Task: estimate the r2SCAN+D3(BJ) result for trigonal YCuP₂S₆ (space group No. 163).
Answer: volume 21.1 Å³/atom

Q: What does r²SCAN give for InGaPAs (space group Pm)?
A: The volume is 24.2 Å³/atom.

Q: What does PBE0-1/3 give for orthorhombic Cd₃Be₂Se₄Te (space group No. 44)?
A: The volume is 24.3 Å³/atom.

Task: estimate the r²SCAN result for orthorhombic FePd₂PtNi₄ (space group No. 47).
Answer: volume 12.6 Å³/atom

Task: estimate the HSE result for monoclinic Cd₅Hg₂STe₆ (space group No. 8).
Answer: volume 33.8 Å³/atom

Q: What does r²SCAN give for monoclinic CdSn₅Te₆ (space group No. 12) (+3% biaxial strain in the (001) plane)?
A: The volume is 32.5 Å³/atom.

Task: estimate the GAM result for cubic ordered Cd₀.₁₂₅Zn₀.₈₇₅ (space group No. 225).
Answer: volume 16.9 Å³/atom

Task: estimate the GGA-PBEsol result for orthorhombic VMnIrRh (space group No. 47) (remark: doubtful).
Answer: volume 12.9 Å³/atom

Task: estimate the GGA-PBEsol result for Ti2Ru7 (space group Fmmm).
Answer: volume 14.3 Å³/atom

Task: estimate the BEEF-vdW result for orthorhombic Na₂HgBr₄ (space group No. 65).
Answer: volume 31.1 Å³/atom

Q: What does HSE give for hexagonal CsHgNO₃Cl₂ (space group No. 194) (-0.5% biaxial strain in the (10-10) plane)?
A: The volume is 23.7 Å³/atom.

Q: What does HISS give for cubic Ni₄AgSe₈ (space group No. 216)?
A: The volume is 19.8 Å³/atom.

Task: estimate the PET-MAD-S 1.6 (machine-learned potential) result for orthorhombic Au₃In₂ (space group No. 70).
Answer: volume 21.3 Å³/atom

Task: estimate the GGA-PBEsol result for tetragonal TaMoCo₄Al₂ (space group No. 123) (-1.5% biaxial strain in the (001) plane).
Answer: volume 12.4 Å³/atom

Q: What does rVV10 give for orthorhombic CH₄P₂Te (space group No. 18) (at 0.5 GPa)?
A: The volume is 16.3 Å³/atom.

Task: estimate the SevenNet-l3i5 (machine-learned potential) result for monoclinic CrSbS₂ (space group No. 12).
Answer: volume 20.5 Å³/atom

Task: estimate the r²SCAN result for W5Mo (space group C2/m) (+3.6% biaxial strain in the (100) plane).
Answer: volume 16.7 Å³/atom

Task: estimate the GGA-PBEsol result for SnZnGe2O6 (space group R3) (R3 order with 29% unlike pairs).
Answer: volume 11.0 Å³/atom

As measured, C10H10FeN4O10 (P-1) has a volume of 10.39 Å³/atom (298 K, diffraction).
Q: What does LDA+U give for C10H10FeN4O10 (space group P-1)?
A: The volume is 8.7 Å³/atom.

Task: estimate the r²SCAN result for Ni2CoGe (space group F-43m).
Answer: volume 11.0 Å³/atom

Experiment gives Ti5Ga3 (P63/mcm) a volume of 16.55 Å³/atom (diffraction).
Task: estimate the HSE result for orthorhombic Ti₅Ga₃ (space group No. 65).
Answer: volume 15.9 Å³/atom

Q: What does SevenNet-0 (machine-learned potential) give for YGaSn (space group P6/mmm) (remark: doubtful: it relaxed to a cell whose proportions differ from the given one's by over 8%)?
A: The volume is 23.6 Å³/atom.

Task: estimate the HSE result for VNb (space group Pmm2) (remark: doubtful: it relaxed to a cell whose proportions differ from the given one's by over 8%).
Answer: volume 15.5 Å³/atom

Q: What does PET-OMAD-S (machine-learned potential) give for Hf6RhPb2 (space group P-62m)?
A: The volume is 21.1 Å³/atom.